Calculated properties

Nb4MoSe2S2 in C2/m by r2SCAN => bulk modulus 133 GPa
Hf5Sn4 in P63/mcm by r2SCAN+rVV10 => bulk modulus 122 GPa
Sr2Au2Sn in Immm by r2SCAN+rVV10 => bulk modulus 56 GPa
K$_{2}$PaF$_{7}$ in No. 15 by r2SCAN => bulk modulus 39 GPa
Ba$_{2}$SiSe$_{4}$ in No. 11 by r2SCAN => bulk modulus 28 GPa
Be5Te3Se2 in C2 by r2SCAN => bulk modulus 66 GPa
Hf$_{5}$BSb$_{3}$ in No. 193 by r2SCAN => bulk modulus 132 GPa
phenakite-type Li$_{2}$SeO$_{4}$ by r2SCAN => bulk modulus 51 GPa
ScZrSn in No. 194 by r2SCAN => bulk modulus 90 GPa
NaFeF$_{3}$ in No. 62 by r2SCAN+U => bulk modulus 71 GPa
PtSeS in P3m1 by r2SCAN+D4 => bulk modulus 45 GPa
Cs$_{2}$MgInBr$_{6}$ in No. 225 by r2SCAN+rVV10 => bulk modulus 28 GPa
LiPt$_{3}$Be$_{2}$ in No. 123 by r2SCAN => bulk modulus 178 GPa
LaPdIn$_{5}$ in No. 123 by r2SCAN+rVV10 => bulk modulus 70 GPa
Fe$_{7}$GaAl$_{4}$ in No. 8 by r2SCAN => bulk modulus 129 GPa
PtN2 in Pa-3 by r2SCAN => bulk modulus 321 GPa [experiment: bulk modulus 354 GPa (X-ray equation of state)]